r2SCAN+rVV10 gives Mg3W2Cl12 (P-31m) an atomic volume of 22.5 Å³/atom.
r2SCAN+rVV10 gives La4PI5 (Pmmn) a total magnetic moment per atom of 0.00 μB/atom.
DFT (r2SCAN) predicts that YAsOSe2 (P21/m) has a calculated smallest valence-to-conduction band separation at the same k-point of 0.43 eV.
DFT (r2SCAN) gives LiCuO (F-43m) a formation energy from the elements of -0.88 eV per atom. As measured, LiCuO (I4/mmm) has a formation enthalpy of -391.1 kJ/mol (powder, 298 K, HCl solution calorimetry at room temperature).
DFT (r2SCAN) predicts that FeCo2Pd (I-4) has a formation energy from the elements of 0.02 eV per atom.
DFT (r2SCAN) predicts that SrPt3Cu2 (Cmmm) has a density ρ of 12.70 g/cm³, an E_hull (compound itself excluded from the hull) of 118 meV atom⁻¹, an atomization energy per atom of 4.91 eV per atom and a density of states at the Fermi energy of 0.50 per eV per atom.
DFT (r2SCAN) predicts that Cs2TlMoF6 (Fm-3m) has a B_0 of 39 GPa.
hybrid DFT (HSE06) gives MnVO4 (I41md) a calculated smallest valence-to-conduction band separation at the same k-point of 2.10 eV and a density ρ of 5.01 g/cm³.